crystal, space group, case, method, result, experiment
La2AuCuSe4, Pma2, -2.4% biaxial strain in the (001) plane, DFT (PBEsol), length of lattice vector a 7.511 Å; lattice parameter b 7.407 Å; c-axis length 6.589 Å; calculated density 7.739 g/cm³; mean NN distance 2.597 Å; shortest Se–neighbor distance in the first coordination shell 2.396 Å, -
CdS, P6_3mc, -, Stillinger-Weber (force field), cell volume per atom 24.8 Å^3/atom, CdS (F-43m): volume 24.81 Å³/atom (diffraction)
Hg4SeTe3, R3m, uniaxially strained by +1% along [0001], MACE-MPA-0+D3(BJ) (machine-learned potential), cell volume per atom 34.1 Å^3/atom, -
ScAl3O6, R3, -, HSE03, theoretical bandgap energy 6.92 eV, -